Ca2MoO5 in C2, -0.75% biaxial strain in the (001) plane
functional: SevenNet-0 (machine-learned potential)
volume: 15 Å3/atom

C20H16Br4InS8Se8 in #2, at 2 gigapascals
functional: r2SCAN+D3(BJ)
volume: 14 Å3/atom

WMn2 in Fd-3m
functional: vdW-DF3-opt1
volume: 12 Å3/atom

GaSe in Fm-3m
functional: PET-MAD-S 1.6 (machine-learned potential)
volume: 20 Å3/atom
lab value: GaSe (P63/mmc): volume = 24.24 Å³/atom (diffraction)